Computed values

According to PBE+D3(BJ), CuIrAs<sub>2</sub>I<sub>2</sub> (P2<sub>1</sub>/c, monoclinic) (at p = 8 GPa) has a DOS within ~0.4 eV of E<sub>F</sub> of 0.432 states/eV per atom.
At the rVV10 level, Sn<sub>5</sub>Ge<sub>3</sub>O<sub>8</sub> (Cm, monoclinic) (remark: doubtful) shows a direction-averaged hole mass m<sub>h</sub> (harmonic mean) of 3.179 m_0.
At the PET-OMAD-S (machine-learned potential) level, Ga3SbAs2 (P3m1) shows a cell volume per atom of 25 Å^3/atom.
According to DFT (PBEsol), AlRbO<sub>2</sub> (Fd-3m, cubic) has a lattice constant a of 8.044 Å, a D<sub>calc</sub> of 3.687 g/cm3, a nearest-neighbor distance averaged over all atoms of 2.140 Å, a shortest Rb–neighbor distance in the first coordination shell of 3.335 Å and a distance from rubidium to the furthest atom in its first coordination sphere of 3.483 Å. As measured, it has a = 7.91 Å (diffraction).
At the DFT-LDA level, SnSiMoO<sub>6</sub> (R3, rhombohedral) shows a DOS within ~0.2 eV of E<sub>F</sub> of 0.373 states/eV per atom, a spin polarisation near the Fermi level of 99.91 % and a highest spin magnetic moment among all atomic sites of 1.549 μ_B.
At the r²SCAN+rVV10 level, Zn<sub>4</sub>PdPtLi<sub>2</sub> (R-3m, rhombohedral) (-3% uniaxial deformation along [11-20]) shows a theoretical energy band gap of 0.0 eV.
At the GFN1-xTB (tight binding) level, TaMo<sub>3</sub>S<sub>8</sub> (P-6m2, hexagonal) (remark: doubtful: it relaxed to a cell whose proportions differ from the given one's by over 8%) shows a lowest Γ-point phonon frequency excluding acoustic modes (imaginary reported as negative) of 12.97 1/cm.
At the DFT (PBEsol) level, SnSi<sub>3</sub>Ge<sub>4</sub> (Cm, monoclinic) (+1.5% biaxial strain parallel to (100), zero out-of-plane strain) shows a theoretical energy band gap of 0.0 eV.
According to DFT (PBE), Fe<sub>4</sub>O<sub>3</sub>F<sub>5</sub> (Amm2, orthorhombic) (-2.25% uniaxial deformation along [010]) (remark: doubtful) has a DOS within ~0.4 eV of E<sub>F</sub> of 0.361 states/eV per atom and a spin polarisation near the Fermi level of -4.83 %.
According to GFN1-xTB (tight binding), lonsdaleite Ge has a lowest Γ-point phonon frequency excluding acoustic modes (imaginary reported as negative) of 49.19 1/cm.
According to PET-OMat-S (machine-learned potential), Al<sub>2</sub>AgS<sub>4</sub> (I4/mmm, tetragonal) has a lowest Γ-point phonon frequency excluding acoustic modes (imaginary reported as negative) of -195.4 1/cm.
At the DFT (PBE) level, SnSi2Ge3 (I-4m2) (+1.5% biaxial strain in the (001) plane) shows a cell volume per atom of 25 Å^3/atom.